{"formula": "wurtzite ZnSe", "sg": "P63mc", "case": "+0.5% uniaxial strain along [0001]", "xc": "PET-OMAD-S (machine-learned potential)", "cell volume per atom [Å3/atom]": 22, "experiment": "unstrained ZnSe (P63mc): volume 22.39 Å³/atom (diffraction)"}
{"formula": "2H-WSSe", "xc": "GFN1-xTB (tight binding)", "cell volume per atom [Å3/atom]": 18}
{"formula": "ordered InSe0.75S0.25", "sg": "P3m1", "xc": "LDA", "cell volume per atom [Å3/atom]": 28}
{"formula": "Ag4SrP2", "sg": "R-3m", "xc": "PBE", "cell volume per atom [Å3/atom]": 20}
{"formula": "TiNbCo6", "sg": "P4/mmm", "case": "+1% uniaxial strain along [001]", "xc": "SevenNet-0 (machine-learned potential)", "cell volume per atom [Å3/atom]": 12}
{"formula": "Pt", "sg": "Fm-3m", "case": "at 8 GPa", "xc": "rev-vdW-DF2", "cell volume per atom [Å3/atom]": 15, "experiment": "Pt (Fm-3m) at ambient pressure: volume 15.09 Å³/atom (diffraction)"}
{"formula": "Sc5InN6", "sg": "P2/m", "case": "+2.4% biaxial strain in the (001) plane", "xc": "MACE-MPA-0 (machine-learned potential)", "cell volume per atom [Å3/atom]": 12}
{"formula": "Pb3ZrNb2O9", "sg": "Cmmm", "case": "biaxial ε_∥ = +0.8%, (001) plane", "xc": "PET-OMat-S (machine-learned potential)", "cell volume per atom [Å3/atom]": 14}
{"formula": "HfZr2O6", "sg": "I4/mmm", "case": "under 12 GPa pressure", "xc": "PBEsol", "cell volume per atom [Å3/atom]": 10}
{"formula": "In3AlP2As2", "sg": "Pmm2", "case": "-3% biaxial strain in the (001) plane", "xc": "PET-OMat-S (machine-learned potential)", "cell volume per atom [Å3/atom]": 26}
{"formula": "TaTiSi2", "sg": "Cmmm", "case": "biaxial ε_∥ = -2%, (001) plane", "xc": "PBEsol", "cell volume per atom [Å3/atom]": 15}
{"formula": "Ta2NbN3", "sg": "P-6", "xc": "PET-OMAD-S (machine-learned potential)", "cell volume per atom [Å3/atom]": 11}
{"formula": "InCu3O2", "sg": "P2", "case": "+2.4% biaxial strain in the (001) plane", "xc": "PBE", "cell volume per atom [Å3/atom]": 16}
{"formula": "CsKAgInCl6", "sg": "P4_2/mmc", "xc": "PBEsol", "cell volume per atom [Å3/atom]": 28}
{"formula": "B4 MgO", "case": "biaxial ε_∥ = +2%, (10-10) plane", "xc": "PBE+D3(BJ)", "cell volume per atom [Å3/atom]": 12, "experiment": "unstrained MgO (Fm-3m): volume 9.35 Å³/atom (300 K, diffraction)"}
{"formula": "ScVSi2", "sg": "Pmc2_1", "xc": "PET-MAD-S 1.6 (machine-learned potential)", "cell volume per atom [Å3/atom]": 15}